Simulation summary

Ba2ScBiSn2O9 [No. 65] | LDA | calculated E_g^dir 2.343 eV
LiTaS3 [No. 62], +1% biaxial strain in the (010) plane | evGW0@r²SCAN | calculated E_g^dir 1.667 eV
Sr3AsClBr2 [No. 123], -1% biaxial strain in the (001) plane | HSE06 | calculated E_g^dir 2.267 eV | hole conductivity effective mass (directional harmonic mean) 0.406 m_0 | E(ε) − E(0) 2.138 meV atom⁻¹ | average in-plane normal stress (+ tensile, − compressive) -0.919 GPa
CuInSn2O6 [No. 146] | HSE06 (remark: doubtful) | calculated E_g^dir 0.421 eV
Pb4SnSe5 [No. 166], at 3 GPa | GW (G0W0 from r²SCAN) | calculated E_g^dir 0.171 eV
ScTaO4 [Cmmm], -2% uniaxial strain along [010] | B3LYP | calculated E_g^dir 4.140 eV
SrTa4O11 [No. 182], at 16 GPa | TASK | calculated E_g^dir 5.050 eV
HfZr2Ti2O10 [No. 160], at 15 GPa | PBEsol | calculated E_g^dir 1.907 eV
Li4UO5 [I4/m] | HSE06 | calculated E_g^dir 4.201 eV
C14H12N2O4 [No. 2] | HSE06+D3(BJ) | calculated E_g^dir 4.045 eV
ZrTiPd2Si2 [No. 160], +0.8% biaxial strain in the (11-20) plane | DD-r²SCANH | calculated E_g^dir 1.577 eV | median photon energy hν for optical transitions 3.113 eV
Rb2PdH6 [No. 225] | HSE06 | calculated E_g^dir 4.549 eV
CsKNa2Mg4P4 [I4mm] | M06-SX | calculated E_g^dir 1.900 eV
Co2WSi3 [No. 115], +1.6% biaxial strain in the (001) plane, other dimensions held | HSE06 | calculated E_g^dir 0.977 eV | E(ε) − E(0) 10.15 meV atom⁻¹ | average in-plane normal stress (+ tensile, − compressive) 7.664 GPa
CdS [P3m1], on the lattice of HgS | GW (G0W0 from r²SCAN) | calculated E_g^dir 2.083 eV [experimental value: unstrained CdS (P63mc): band gap 2.42 eV]
xenon (Xe) [No. 225], at 4 GPa | GAM | calculated E_g^dir 6.354 eV [experimental value: Xe (solid, Fm-3m) at ambient pressure: band gap 9.3 eV (55 K)]
B3P2As [No. 25], at 8 GPa | evGW@r²SCAN | calculated E_g^dir 1.966 eV
Hf2ZrSn2Se10 [No. 164], +2% biaxial strain in the (0001) plane | EV93 | calculated E_g^dir 1.340 eV
CH4N2Se [P4/nmm], at 1 GPa | SOGGA11 | calculated E_g^dir 4.198 eV
MgHgS2 [No. 156] | HSE06 | calculated E_g^dir 1.726 eV | hole conductivity effective mass (directional harmonic mean) 0.409 m_0
B3N2As [No. 155] | rSCAN | calculated E_g^dir 1.920 eV
zirconium triselenide (ZrSe3) [No. 63] | r²SCAN+D3(BJ) | calculated E_g^dir 0.876 eV
C23H11F5O2S2 [P-1] | LDA | calculated E_g^dir 1.575 eV
CsKNH5 [No. 8] | HSE06 | calculated E_g^dir 4.395 eV
perovskite cadmium titanate [No. 62] | GW (G0W0 from HSE06) | calculated E_g^dir 3.828 eV [experimental value: band gap 2.8 eV (powder, diffuse reflectance)]
Mg2Sc3GaO8 [No. 166] | r²SCAN | calculated E_g^dir 4.382 eV
Cs2InBiI6 [R3], +1.5% shear strain between [1-100] and [0001] | r²SCAN (remark: doubtful: the cells may differ in a second way, such as a distortion that only some of them made, so their differences needn't come from the stated change) | calculated E_g^dir 0.546 eV
coesite (silica), -1.6% biaxial strain in the (010) plane | GW (G0W0 from r²SCAN) | calculated E_g^dir 9.312 eV [experimental value: unstrained SiO2 (P42/mnm): optical gap 8.75 eV (single crystal, 290 K, optical absorption threshold)]
CaTiGe2O7 [No. 5], -1% biaxial strain in the (001) plane | r²SCAN | calculated E_g^dir 3.686 eV
vanadyl phosphate (VPO5) [No. 15] | DSH | calculated E_g^dir 2.805 eV
potassium trisulfide (K2S3) [No. 36], +2.4% uniaxial strain along [100], other dimensions held | HSE12 | calculated E_g^dir 2.822 eV
In2TeSe [P3m1] | LDA (VWN) (remark: doubtful: the gap is so narrow that the bands may be crossed or inverted) | calculated E_g^dir 0.046 eV